Simulation summary

## Sc2ZrTiCo4 (P4/mmm), +1.2% biaxial strain in the (100) plane
BEEF-vdW results
DOS near E$_{F}$ (about ±0.2 eV): 0.498 states/eV per atom
spin polarisation of the electronic states near the Fermi level: 54.07 %
max. atomic spin moment m$_{s}$: 0.913 μB

## MoNb$_{3}$Ti$_{2}$C$_{4}$ (P3m1, No. 156)
HSE06 results
remark: doubtful: the average over energy may be far from the value at the Fermi level itself, and can even change the other way
DOS near E$_{F}$ (about ±0.2 eV): 0.361 states/eV per atom

## RuZr$_{6}$Si$_{2}$ (P$\bar{6}$2m, No. 189), on the lattice of Zr6RuGa2
r2SCAN results
DOS near E$_{F}$ (about ±0.2 eV): 0.958 states/eV per atom
Hill shear modulus: 55.94 GPa
Hill-averaged Young's modulus: 143.9 GPa
C$_{11}$: 180.5 GPa
C$_{12}$: 56.35 GPa
C$_{13}$: 94.37 GPa

## SnNb$_{7}$ (I4/mmm, No. 139), +2.4% biaxial strain in the (110) plane, other dimensions held
HSE06 results
DOS near E$_{F}$ (about ±0.2 eV): 0.999 states/eV per atom

## V2Au (C2/m), -0.5% biaxial strain in the (100) plane
HISS results
DOS near E$_{F}$ (about ±0.2 eV): 0.524 states/eV per atom
strain energy: 0.702 meV/atom
mean biaxial stress (tension positive): -1.414 GPa

## Ni$_{2}$Mo$_{3}$Nb$_{4}$ (P$\bar{3}$m1, No. 164), -2.25% uniaxial strain along [1-100], other dimensions held
r2SCAN+SOC results
DOS near E$_{F}$ (about ±0.2 eV): 1.004 states/eV per atom

## Sn$_{4}$Pt (Ccce, No. 68)
PBEsol results
DOS near E$_{F}$ (about ±0.2 eV): 0.315 states/eV per atom

## Mo$_{4}$GeC$_{2}$As (P$\bar{6}$m2, No. 187), on the lattice of Cr4GeC2As
PBEsol results
DOS near E$_{F}$ (about ±0.2 eV): 0.492 states/eV per atom

## InGa2 (I4/mmm), +3% biaxial strain in the (001) plane, other dimensions held
LDA (VWN) results
DOS near E$_{F}$ (about ±0.2 eV): 0.437 states/eV per atom
average Fermi velocity: 12.52 10⁵ m/s

## Ni$_{2}$BaSb$_{2}$ (I4/mmm, No. 139)
r2SCAN results
DOS near E$_{F}$ (about ±0.2 eV): 0.577 states/eV per atom

## AuNb$_{4}$ (Fmmm, No. 69), +2.4% uniaxial strain along [001]
HLE17 results
DOS near E$_{F}$ (about ±0.2 eV): 0.935 states/eV per atom

## HgPb$_{3}$Te$_{4}$ (P4/mmm, No. 123), at 8 GPa
HSE06 results
remark: doubtful: the average over energy may be far from the value at the Fermi level itself, and can even change the other way
DOS near E$_{F}$ (about ±0.2 eV): 0.188 states/eV per atom

## AlHfGe (Cmcm, No. 63)
MS2 results
DOS near E$_{F}$ (about ±0.2 eV): 0.423 states/eV per atom

## BiY$_{2}$O$_{2}$ (I4/mmm, No. 139), +3.6% uniaxial strain along [100]
HSE06 results
DOS near E$_{F}$ (about ±0.2 eV): 0.113 states/eV per atom

## NiCoAl$_{3}$ (P3m1, No. 156), on the lattice of Al3NiPt
MS0 results
DOS near E$_{F}$ (about ±0.2 eV): 0.646 states/eV per atom

## CuInSb (I4mm), on the lattice of AgInSb
PBEsol results
DOS near E$_{F}$ (about ±0.2 eV): 0.444 states/eV per atom
C$_{11}$: 56.10 GPa
C$_{12}$: 30.76 GPa
C$_{13}$: 8.38 GPa
C$_{33}$: 19.82 GPa
C$_{44}$: -10.74 GPa

## GaV$_{3}$C (Pm$\bar{3}$m, No. 221)
LDA (VWN) results
DOS near E$_{F}$ (about ±0.2 eV): 1.624 states/eV per atom
max. atomic spin moment m$_{s}$: 0.000 μB

## Au$_{3}$Pt$_{5}$ (R$\bar{3}$m, No. 166)
M06-SX results
remark: doubtful
DOS near E$_{F}$ (about ±0.2 eV): 0.386 states/eV per atom

## V2TiSi2C5 (P3m1)
PBEsol results
DOS near E$_{F}$ (about ±0.2 eV): 0.453 states/eV per atom

## Ge$_{3}$C$_{2}$ (I$\bar{4}$m2, No. 119)
PBEsol results
remark: doubtful
DOS near E$_{F}$ (about ±0.2 eV): 0.356 states/eV per atom

## RuV$_{2}$ (I4/mmm, No. 139)
HSE12s results
DOS near E$_{F}$ (about ±0.2 eV): 0.554 states/eV per atom
average Fermi velocity: 5.006 10⁵ m/s

## PtSeTe, sheet
rev-vdW-DF2 results
remark: doubtful: two programs disagree under rev-vdW-DF2
DOS near E$_{F}$ (about ±0.2 eV): 0.390 states/eV per atom

## Au (gold) (Fm$\bar{3}$m, No. 225)
WC results
DOS near E$_{F}$ (about ±0.2 eV): 0.279 states/eV per atom
average Fermi velocity: 13.73 10⁵ m/s
Hill shear modulus: 25.31 GPa
Hill-averaged Young's modulus: 72.25 GPa
C$_{11}$: 180.4 GPa
C$_{12}$: 158.4 GPa
measured: shear modulus 28 GPa (fcc, polycrystal), Young's modulus 74.5 GPa (fcc), C11 194 GPa (single crystal), C12 157 GPa (fcc)

## NbCsCl$_{3}$ (P6$_{3}$/mmc, No. 194)
PBEsol+SOC results
remark: doubtful: the k-mesh, or the interpolation on it, may be too coarse
DOS near E$_{F}$ (about ±0.2 eV): 0.095 states/eV per atom

## Bi$_{2}$InAu$_{2}$ (P2$_{1}$/m, No. 11)
PBEsol results
remark: doubtful
DOS near E$_{F}$ (about ±0.2 eV): 0.357 states/eV per atom

## GaZnY (P$\bar{6}$m2, No. 187)
LDA results
DOS near E$_{F}$ (about ±0.2 eV): 0.590 states/eV per atom
average Fermi velocity: 5.176 10⁵ m/s

## Pd$_{5}$Co (Cmmm, No. 65), at 7.5 GPa
LDA results
DOS near E$_{F}$ (about ±0.2 eV): 1.468 states/eV per atom
spin polarisation of the electronic states near the Fermi level: -50.55 %
max. atomic spin moment m$_{s}$: 2.039 μB

## Ni$_{2}$Ir$_{3}$Pd$_{2}$ (R3m, No. 160)
MS0 results
DOS near E$_{F}$ (about ±0.2 eV): 1.027 states/eV per atom

## LaFe2Ge (P63/mmc)
PBEsol results
DOS near E$_{F}$ (about ±0.2 eV): 0.637 states/eV per atom
spin polarisation of the electronic states near the Fermi level: 8.45 %
Hill shear modulus: 43.78 GPa
Hill-averaged Young's modulus: 115.2 GPa
C$_{11}$: 230.2 GPa
C$_{12}$: 102.6 GPa

## PbGe$_{8}$C (R3m, No. 160)
v2-sregTM results
remark: doubtful: the k-mesh, or the interpolation on it, may be too coarse
DOS near E$_{F}$ (about ±0.2 eV): 0.093 states/eV per atom

## Pt5PdZn4 (P4/mmm)
PBEsol results
DOS near E$_{F}$ (about ±0.2 eV): 0.433 states/eV per atom

## AlB2-type chromium diboride
PBEsol results
DOS near E$_{F}$ (about ±0.2 eV): 0.861 states/eV per atom
average Fermi velocity: 2.632 10⁵ m/s
spin polarisation of the electronic states near the Fermi level: 58.00 %
max. atomic spin moment m$_{s}$: 0.645 μB
MAE per atom (> 0 for easy axis): 0.021 meV/atom
MAE density (easy axis if positive): 0.462 MJ/m³
measured: ordered moment 0.5 μB (for Cr, in a cycloidal order, by neutron scattering, on a very thin sample)